First-principles data

When BP (F-43m) is measured, the Debye temperature is 985 K. Calculations on zinc-blende BP with rVV10 yield a longitudinal acoustic velocity (vL) of 11.3 km/s, a vT of 7.45 km/s and a θD of 1061 K.

In the lab, LaIn3 (Pm-3m) shows a Debye temperature of 168.5 K (calorimetric, from lattice specific heat above 20 K). Calculations on LaIn3 (space group Pm-3m) with DFT-r2SCAN yield a longitudinal acoustic velocity (vL) of 3.56 km/s, a vT of 1.98 km/s and a θD of 218 K.

Experiment gives LiPd2Ge (Fm-3m) a Debye temperature of 244 K (from the heat capacity's T³ term, on a polycrystal). Calculations on full-Heusler LiPd2Ge with SCAN yield a longitudinal acoustic velocity (vL) of 4.51 km/s, a vT of 1.88 km/s and a θD of 246 K.

Experiment gives B4C (R-3m) a longitudinal speed of sound of 14040 m/s (ceramic, ultrasonic), a transverse speed of sound of 8897 m/s (ceramic, ultrasonic) and a Debye temperature of 1480 K (polycrystal, from elastic constants, ultrasonic pulse-echo overlap). Calculations on monoclinic B4C (space group Cm) with r²SCAN+rVV10 yield a longitudinal acoustic velocity (vL) of 14.4 km/s, a vT of 9.11 km/s and a θD of 1539 K.

As measured, CdSiP2 (I-42d) has a Debye temperature of 282 K (chalcopyrite). Calculations on tetragonal CdSiP2 (space group I-42d) with optB88-vdW yield a longitudinal acoustic velocity (vL) of 5.73 km/s, a vT of 3.16 km/s and a θD of 374 K.

In experiments on Cd (P63/mmc), the longitudinal speed of sound is 2.78 km/s (bulk (plate) velocity), the transverse speed of sound is 1.5 km/s (from measured elastic properties) and the Debye temperature is 210 K (calorimetric, low-temperature limit). Calculations on hcp Cd (space group P63/mmc) with MS2 yield a longitudinal acoustic velocity (vL) of 3.30 km/s, a vT of 1.79 km/s and a θD of 208 K.

When CaO (Fm-3m) is measured, the longitudinal speed of sound is 8.12 km/s (298 K), the transverse speed of sound is 4.812 km/s (lime, polycrystal, 298 K, 98% dense, ultrasonic interferometry) and the Debye temperature is 673 K (rock salt, single crystal, 298 K, from elastic constants, Hill average from single-crystal constants). With optB86b-vdW, we obtain for CaO a longitudinal acoustic velocity (vL) of 8.06 km/s, a vT of 4.86 km/s and a θD of 668 K.

In the lab, NbFeSb (F-43m) shows a Debye temperature of 375 K (polycrystal, calorimetric, C/T vs T² fit below 11 K). Calculations on half-Heusler NbFeSb with DFT (LDA) yield a longitudinal acoustic velocity (vL) of 5.91 km/s, a vT of 3.17 km/s and a θD of 410 K.